First-principles data

| crystal | space group | system | functional | remark | result | lab value |
|---|---|---|---|---|---|---|
| YGaF6 | Fm-3m | - | DFT-PBEsol | - | bulk modulus K 95 GPa | - |
| AgCN | P6mm, hexagonal | - | optB88-vdW | doubtful: it relaxed to a cell whose proportions differ from the given one's by over 8% | E_form 0.4 eV atom⁻¹ | AgCN (trigonal, R3m): formation enthalpy = 146 kJ/mol, or 0.504 eV/atom (298 K) |
| SnAsS3 | R-3 | - | DFT-HSE06 | - | calculated band gap 1.5 eV | - |
| ZrRhPtIn | I-4m2, tetragonal | - | r²SCAN+SOC | - | density of states within about 0.2 eV of the Fermi energy 0.281 states/eV per atom; mean magnitude of the group velocity on the Fermi surface 2.812 10⁵ m/s | - |
| Tl2PtBr2Cl4 | I4/mmm, tetragonal | - | DFT-PBEsol | - | volume 27 A^3/atom | - |
| KTlSe3 | Cmc21 | - | DFT-HSE06 | - | E_form -0.6 eV atom⁻¹ | - |
| TiPdAu | I4mm, tetragonal | under biaxial strain of -0.5% in the (110) plane | PET-OMAD-S (machine-learned potential) | - | lowest zone-centre optic mode frequency (negative when imaginary) 135.8 cm⁻¹ | - |
| NbCo3Al2 | P4/mmm, tetragonal | - | DFT-r2SCAN | - | volume 12 A^3/atom | - |
| LaGeAl3 | I4mm | - | DFT-HSE06 | - | calculated band gap 0.0 eV | - |
| spinel ZnGa2O4 | - | [110] axis strained uniaxially by +3% | DFT-PBEsol | without LO-TO splitting | highest phonon wavenumber at q = 0 (without LO–TO splitting) 671 cm⁻¹ | unstrained ZnGa2O4 (Fd-3m): highest zone-centre phonon = 706 cm⁻¹ (powder, Raman) |
| In4AlSb3P2 | Cm, monoclinic | +1% biaxial strain in (001), no Poisson relaxation | DFT-r2SCAN | - | lowest zone-centre optic mode frequency (negative when imaginary) 41.66 cm⁻¹ | - |
| In3Ga2AlSb6 | Pmm2, orthorhombic | - | DFT-PBEsol | - | lowest zone-centre optic mode frequency (negative when imaginary) 31.60 cm⁻¹; lattice thermal conductivity (κ_xx + κ_yy + κ_zz)/3 at 300 K 8.884 W m⁻¹ K⁻¹; average lattice thermal conductivity of the isotopically pure crystal at 300 K 8.943 W m⁻¹ K⁻¹ | - |
| ScHfAuZn | P4mm, tetragonal | - | optB88-vdW | - | calculated band gap 0.0 eV | - |
| HfTiSe4 | C2/m | - | r²SCAN+rVV10 | - | mean Ti-site bond distance (CN = 6) 2.577 Å | - |
| LaMnSi2 | Cmcm | - | SOGGA | - | calculated band gap 0.0 eV | - |
| Ta4CoSi | I422 | -1.6% uniaxial strain along [110] | DFT-HSE06 | - | volume 16 A^3/atom | - |
| CuHg2BS4 | I-4, tetragonal | - | HLE16 | - | CBM effective mass 0.21 m₀ | - |
| Ag2HgSnS2Se2 | Fmm2 | +1.2% biaxial strain in the (001) plane | DFT (LDA) | - | E_strained − E_unstrained 1.021 meV atom⁻¹; mean biaxial stress (tension positive) 0.547 GPa | - |
| K2NiF4-type Ca2SiO4 | I4/mmm, tetragonal | under biaxial strain of +2% in the (100) plane | DFT-r2SCAN | - | static relative permittivity 17 | - |
| In4AlGaP2As4 | Cm, monoclinic | - | DFT-r2SCAN | - | hole effective mass (harmonic mean over directions) 0.132 m₀; max. Γ phonon freq. (computed cell) 356.0 cm⁻¹; energy of mixing ΔE_mix (reference states: In2AlPAs2 and In2GaPAs2, both in space group P3m1) 0.742 meV atom⁻¹ | - |
| GeGaAsSe | P3m1 | - | DFT (LDA) | - | E_form -0.3 eV atom⁻¹ | - |
| LiFeI4 | I-4, tetragonal | - | DFT-PBEsol | - | volume 37 A^3/atom | - |
| Ti3Ta2NbMn3Ru3 | Cmm2, orthorhombic | - | optB86b-vdW | doubtful: it includes the strain energy of another functional's geometry | E_form -0.5 eV atom⁻¹ | - |
| TaGe | I41md, tetragonal | - | HSE12s | - | lowest zone-centre optic mode frequency (negative when imaginary) 88.91 cm⁻¹ | - |
| Ca2GaAl | R3m, rhombohedral | - | r²SCAN+D3(BJ) | - | E_form -0.3 eV atom⁻¹ | - |
| Lu5YO9 | P31m | on the lattice of La5YO9 | DFT-r2SCAN | - | calculated band gap 3.5 eV | - |
| CdI2-type ZrTe2 | - | [11-20] axis strained uniaxially by +1% | rVV10 | - | density of states within about 0.2 eV of the Fermi energy 0.311 states/eV per atom; mean magnitude of the group velocity on the Fermi surface 4.093 10⁵ m/s; E_strained − E_unstrained 0.553 meV atom⁻¹; uniaxial tensile stress (negative in compression) 0.595 GPa | - |
| SiGeCl4 | Pmn21, orthorhombic | +3% biaxial strain in (100), no Poisson relaxation | HISS | - | calculated band gap 3.2 eV | - |
| Na2InSbI3Br3 | P1, triclinic | - | MACE-MPA-0 (machine-learned potential) | - | volume 40 A^3/atom | - |
| Sc2O2Se | P-3m1, trigonal | - | PET-MAD-S 1.6 (machine-learned potential) | - | elastic constant C44 85.70 GPa; isotropic Poisson ratio (VRH) 0.270; polycrystalline longitudinal sound velocity 6.988 km s⁻¹; shear sound speed (polycrystalline) 3.925 km s⁻¹; θ_D from the mean sound velocity 535.3 K | - |
| double perovskite Cs2NaYI6 | Fm-3m, cubic | - | DFT-PBEsol | - | volume 44 A^3/atom | - |
| TiTaC | R3m, rhombohedral | - | DFT-PBEsol | - | product of resistivity and electron mean free path, averaged over directions 10.09 10⁻¹⁶ Ω m²; basal-plane ρλ 11.70 10⁻¹⁶ Ω m²; c-axis resistivity–mean free path product 7.909 10⁻¹⁶ Ω m²; isotropic Poisson ratio (VRH) 0.394 | - |